Computed values

BaCO3 (Imm2) | MACE-MPA-0 (machine-learned potential) | formation energy from the elements: -2.40 eV atom⁻¹; vs experimental value: BaCO3 (witherite, Pnma): formation enthalpy -1219 kJ/mol, or -2.527 eV/atom (298 K)
orthorhombic CaLaNi (Cmcm) | DFT-r2SCAN | formation energy from the elements: -0.18 eV atom⁻¹
scheelite-type calcium selenate | revTPSS (remark: doubtful: it includes the strain energy of another functional's geometry) | formation energy from the elements: -1.64 eV atom⁻¹; vs experimental value: CaSeO4 (phase not stated): formation enthalpy -1112.1 kJ/mol, or -1.9211 eV/atom (powder, 298 K, solution calorimetry)
MoWIrNi (Fmmm) | optPBE-vdW | formation energy from the elements: -0.14 eV atom⁻¹
Al4Si4AsP3 (Cm) | SOGGA (remark: doubtful: it includes the strain energy of another functional's geometry) | formation energy from the elements: -0.24 eV atom⁻¹
cubic TaRu2In (Fm-3m) | DFT (LDA) | formation energy from the elements: -0.32 eV atom⁻¹
monoclinic In3GaAlAs2Sb3 (Cm) | DFT-HSE06 | formation energy from the elements: -0.29 eV atom⁻¹
tetragonal Hf2Mn (I4/mmm) | DFT-r2SCAN | formation energy from the elements: 0.07 eV atom⁻¹
rhombohedral MnAlH6 (R-3) | RPA@PBEsol (remark: doubtful: it includes the strain energy of another functional's geometry) | formation energy from the elements: 0.23 eV atom⁻¹
cubic Ru4Al3Sn (Im-3m) | DFT-PBEsol | formation energy from the elements: -0.50 eV atom⁻¹
Rh3CuAl4 (P4/mmm) | BLYP (remark: doubtful: it includes the strain energy of another functional's geometry) | formation energy from the elements: -0.84 eV atom⁻¹
monoclinic Ag2CdGeSeS3 (Cm) | DFT-PBEsol | formation energy from the elements: -0.32 eV atom⁻¹
trigonal VReP2 (P-3m1) | DFT-HSE06 | formation energy from the elements: -0.64 eV atom⁻¹
trigonal V2PdCuS4 (P-3m1) | DFT (LDA) (remark: doubtful: it includes the strain energy of another functional's geometry) | formation energy from the elements: -0.85 eV atom⁻¹
cubic LiMgIrSn (F-43m) | OFR2 | formation energy from the elements: -0.47 eV atom⁻¹
Mn2FePb (F-43m) | DFT-PBEsol (remark: not the ground state) | formation energy from the elements: 0.53 eV atom⁻¹
trigonal Hf2TaNbN4 (P3m1) | DFT-PBEsol | formation energy from the elements: -1.54 eV atom⁻¹
cubic CdRh2In (Fm-3m) | DFT-r2SCAN | formation energy from the elements: -0.39 eV atom⁻¹
PtAuAgZn (P4mm) | DFT-r2SCAN | formation energy from the elements: -0.27 eV atom⁻¹
Mg2RuInGa2 (C2/m) | DFT-r2SCAN | formation energy from the elements: -0.21 eV atom⁻¹
AuC2N3 (Cmcm) | rVV10 | formation energy from the elements: 0.34 eV atom⁻¹
orthorhombic Pt3Mg (Cmmm) | DFT-r2SCAN | formation energy from the elements: -0.57 eV atom⁻¹; vs experimental value: Pt3Mg (Pm-3m): formation enthalpy -178 kJ/mol (at 298 K, by solution calorimetry)
CsAgSnCl6 (P312) | PET-MAD-S 1.6 (machine-learned potential) | formation energy from the elements: -1.33 eV atom⁻¹
orthorhombic ScAuC2 (Amm2) | DFT-r2SCAN | formation energy from the elements: 0.24 eV atom⁻¹